DFT results

Compound; Symmetry; System; Functional; Remark; Result; expt.
TiCuNiGa; F-43m; -; PET-OMat-S (machine-learned potential); -; softest optical mode frequency at q = 0 (negative if unstable) 137.0 cm⁻¹; -
Ba2Hg2AsSbF2; P4mm; -; PBEsol; doubtful: the k-mesh, or the interpolation on it, may be too coarse; softest optical mode frequency at q = 0 (negative if unstable) 30.53 cm⁻¹; -
Zn2SnSiP4; I-4; -; HSE06; -; softest optical mode frequency at q = 0 (negative if unstable) 96.04 cm⁻¹; -
TaNbC2; P-6m2; -; r²SCAN; -; softest optical mode frequency at q = 0 (negative if unstable) 153.2 cm⁻¹; -
Pd2ZrBaSb2; #164; -; MACE-MPA-0 (machine-learned potential); -; softest optical mode frequency at q = 0 (negative if unstable) 64.46 cm⁻¹; -
Ruddlesden-Popper TiSr2O4; -; +4.5% uniaxial strain along [110], other dimensions held; PBEsol; -; "softest optical mode frequency at q = 0 (negative if unstable) -89.32 cm⁻¹; direction-averaged optical dielectric constant 5.030; direction-averaged n(0) 2.243"; unstrained TiSr2O4 (I4/mmm): electronic permittivity 4.5 (powder, infrared reflectivity fit)
Ni4PtPdMn4; #83; -; PBEsol; -; softest optical mode frequency at q = 0 (negative if unstable) 120.9 cm⁻¹; -
PtBa4; #221; -; HSE06; -; softest optical mode frequency at q = 0 (negative if unstable) 43.73 cm⁻¹; -
Ru3Co2Sc6; #71; -; PBEsol; -; softest optical mode frequency at q = 0 (negative if unstable) 91.83 cm⁻¹; -
MgAt2; I-42d; -; PET-MAD-S 1.6 (machine-learned potential); doubtful: it relaxed to a cell whose proportions differ from the given one's by over 8%; softest optical mode frequency at q = 0 (negative if unstable) 28.87 cm⁻¹; -
HfPbSiO5; #15; -; MACE-MPA-0 (machine-learned potential); -; softest optical mode frequency at q = 0 (negative if unstable) 18.14 cm⁻¹; -
Fe7TaZr; #8; -; MACE-MPA-0 (machine-learned potential); -; softest optical mode frequency at q = 0 (negative if unstable) 84.04 cm⁻¹; -
ZnPd2PtSc4; #166; -; MACE-MPA-0 (machine-learned potential); -; softest optical mode frequency at q = 0 (negative if unstable) 53.52 cm⁻¹; -
ordered Ta0.5Nb0.5CoAg2; #115; -; PBEsol; -; softest optical mode frequency at q = 0 (negative if unstable) 77.84 cm⁻¹; -
Cs2Cd2PBi; #99; -; LDA; -; softest optical mode frequency at q = 0 (negative if unstable) 45.51 cm⁻¹; -
Cu5MgBaP2; #123; -; MACE-MPA-0 (machine-learned potential); -; softest optical mode frequency at q = 0 (negative if unstable) 65.30 cm⁻¹; -
PdZn2; C2/m; -; MACE-MPA-0 (machine-learned potential); -; softest optical mode frequency at q = 0 (negative if unstable) 72.47 cm⁻¹; -
Cs2SnCl4I2; I4/mmm; -; MACE-MPA-0 (machine-learned potential); -; softest optical mode frequency at q = 0 (negative if unstable) -25.07 cm⁻¹; -
WCdN2; #194; -; HSE06; -; softest optical mode frequency at q = 0 (negative if unstable) 45.14 cm⁻¹; -
Cd3Ti5; #65; -; PET-OMat-S (machine-learned potential); -; softest optical mode frequency at q = 0 (negative if unstable) 91.62 cm⁻¹; -
CrSe2; -; 2D sheet; PET-OMat-S (machine-learned potential); not the ground state; softest optical mode frequency at q = 0 (negative if unstable) 132.7 cm⁻¹; -
LaSc3O6; Imm2; -; SevenNet-0+D3(BJ) (machine-learned potential); -; softest optical mode frequency at q = 0 (negative if unstable) -31.54 cm⁻¹; -
inverse perovskite InLa3N; -; +3% biaxial strain in the (001) plane; r²SCAN; -; softest optical mode frequency at q = 0 (negative if unstable) 73.01 cm⁻¹; -
Ag2Nb; #71; -; PET-OMat-S (machine-learned potential); -; softest optical mode frequency at q = 0 (negative if unstable) 92.76 cm⁻¹; -